Computed values

crystal; symmetry; experiment; method; result
cobalt monophosphide; #225; CoP (MnP type, Pnma): density 6.24 g/cm³; r²SCAN; "D_calc 6.132 g/cc; ⟨d_NN⟩ 2.300 Å; lattice constant a 4.601 Å; minimum distance from Co to any other atom 2.300 Å"
Li6MnCl8; Fm-3m; -; PBE; "D_calc 2.271 g/cc; ⟨d_NN⟩ 2.559 Å; lattice constant a 10.36 Å; mean distance between the manganese site and the 6 closest atoms 2.524 Å"
lead monoselenide; #194; PbSe (Fm-3m): density 8.1 g/cm³ (300 K); rev-vdW-DF2; "D_calc 6.608 g/cc; ⟨d_NN⟩ 2.982 Å; lattice constant a 5.165 Å; unit cell dimension c 6.226 Å; minimum distance from Pb to any other atom 2.982 Å"
ordered Ge₀.₂Si₀.₈C; #160; -; PBEsol; "D_calc 3.820 g/cc; ⟨d_NN⟩ 1.895 Å; lattice constant a 3.108 Å; unit cell dimension c 38.19 Å; mean distance between the germanium site and the 4 closest atoms 1.942 Å"
aluminium orthovanadate; #113; -; PBEsol; "D_calc 4.100 g/cc; ⟨d_NN⟩ 1.804 Å; lattice constant a 4.526 Å; unit cell dimension c 5.612 Å; mean distance between the aluminum site and the 4 closest atoms 1.806 Å"
Heusler ScAg₂In; -; a = 6.72 Å; PBE; "D_calc 7.924 g/cc; ⟨d_NN⟩ 2.946 Å; lattice constant a 6.802 Å; mean distance between the indium site and the 8 closest atoms 2.946 Å"
TlRbAu₂O₄; #38; -; PBEsol; "D_calc 7.603 g/cc; ⟨d_NN⟩ 2.194 Å; unit cell dimension c 12.14 Å; mean distance between the thallium site and the 6 closest atoms 2.853 Å"
marcasite-type ruthenium diphosphide; #58; density 6.26 g/cm³ (loellingite, 298 K), a = 5.117, b = 5.891, c = 2.871 Å (diffraction, on the paper's own axes); PBEsol; "D_calc 6.317 g/cc; ⟨d_NN⟩ 2.271 Å; lattice constant a 5.103 Å; lattice constant b 5.869 Å; unit cell dimension c 2.862 Å; mean distance between the ruthenium site and the 6 closest atoms 2.353 Å"